Experimentally, Bi2Te3 (R-3m) has a Debye temperature of 164 K (from elastic constants, continuous-wave resonance). According to r2SCAN+rVV10, rhombohedral bismuth telluride (space group R-3m, no. 166) has a phonon cutoff frequency of 146 1/cm, a mean phonon frequency of 83 1/cm, a θD (from mean phonon frequency) of 158 K, a max. phononic bandgap width of 0 1/cm, an energy of zero-point lattice vibrations of 15.4 meV/atom and a specific isochoric heat capacity cv at T = 298 K of 0.153 J/(g K).

At the r2SCAN meta-GGA level, LT-PtTiGe (remark: signs depend on the cell's orientation) shows a r41^ion of -0.65 pm/V.

According to r2SCAN meta-GGA, trigonal RuCaF6 (space group P312, no. 149) has a phonon free energy at 50 K of 51 meV/atom, a phonon free energy at 100 K of 48 meV/atom, a phonon free energy at 200 K of 34 meV/atom, a phonon free energy at 298 K of 12 meV/atom, a phonon free energy at 600 K of -96 meV/atom and a phonon free energy at 1000 K of -297 meV/atom.

According to r2SCAN meta-GGA, MgZn7O8 (space group Cm) (at 600 K) has a median mean free path of heat-carrying phonons of 62 nm, a median group velocity of heat-carrying phonons of 2.7 km/s and a median relaxation time of heat-carrying phonons of 19 ps.

According to r2SCAN meta-GGA, tetragonal ZnSb2O4 (zinc antimonite) (space group P42/mbc, no. 135) has a mean linear CTE at room temperature of 9.8 ppm/K, a mean CLTE, 300 K to 1000 K of 10.9 ppm/K, a mean linear CTE at room temperature (full QHA) of 10.5 ppm/K, a Grüneisen parameter γ at room temperature of 0.70, a (∂P/∂T)_V at room temperature of 1.5 MPa/K and a ZPE-induced relative change in equilibrium volume of 0.64 % of volume.

At the r2SCAN meta-GGA level, BeSnP2 (space group I-42d) shows a NLO coefficient d_powder of 25.2 pm/V, a maximum second-order NLO coefficient d for co-polarized fundamental and SH waves of 34.4 pm/V and a Miller δ of 0.037 pm/V.

At the r2SCAN+rVV10 level, rhombohedral CaRb6I8 (space group R-3, no. 148) shows an rms atomic displacement of rubidium per Cartesian direction at 0 K of 0.059 angstrom, an rms atomic displacement of calcium per Cartesian direction at 0 K of 0.058 angstrom and an rms atomic displacement of iodine per Cartesian direction at 0 K of 0.052 angstrom.

According to r2SCAN meta-GGA, rhombohedral IrScSr3O6 (space group R-3c, no. 167) has a highest longitudinal-optic (LO) polar mode frequency of 638 1/cm.

According to PBEsol + spin-orbit coupling, Sr2MgAu4Al3 (space group P-4m2) has a phonon energy at which the cumulative resistivity at 77 K reaches 50% of its total of 5.0 meV.

At the HSE06 + spin-orbit coupling level, conduction-band electrons in orthorhombic Al2Ca5Sb6 (space group Pbam, no. 55) shows a peak τ-scaled power factor σS²/τ at room temperature of 8.0 ×10¹⁰ W/(m K² s), a peak τ-scaled power factor σS²/τ at 600 K of 14 ×10¹⁰ W/(m K² s) and a peak τ-scaled power factor σS²/τ at 900 K of 18 ×10¹⁰ W/(m K² s).

According to r2SCAN meta-GGA, Ca4As2S (space group I-42d) has a mean force-constant self-term for Ca of 76 N/m, a mean force-constant self-term for As of 99 N/m and a mean force-constant self-term for S of 63 N/m.

At the r2SCAN + spin-orbit coupling level, conduction-band electrons in defect chalcopyrite cadmium gallium selenide shows a thermopower S with 1e+18 carriers/cm³ at 900 K of -418 uV/K, a thermopower S with 1e+19 carriers/cm³ at 900 K of -228 uV/K and a thermopower S with 1e+20 carriers/cm³ at 900 K of -87 uV/K.